First-principles data

| compound | symmetry | functional | K$_{0}$ [GPa] | lab value |
|---|---|---|---|---|
| V2AlC | P63/mmc | r²SCAN | 185 | bulk modulus 201 GPa (powder, synchrotron X-ray diffraction in diamond-anvil cell) |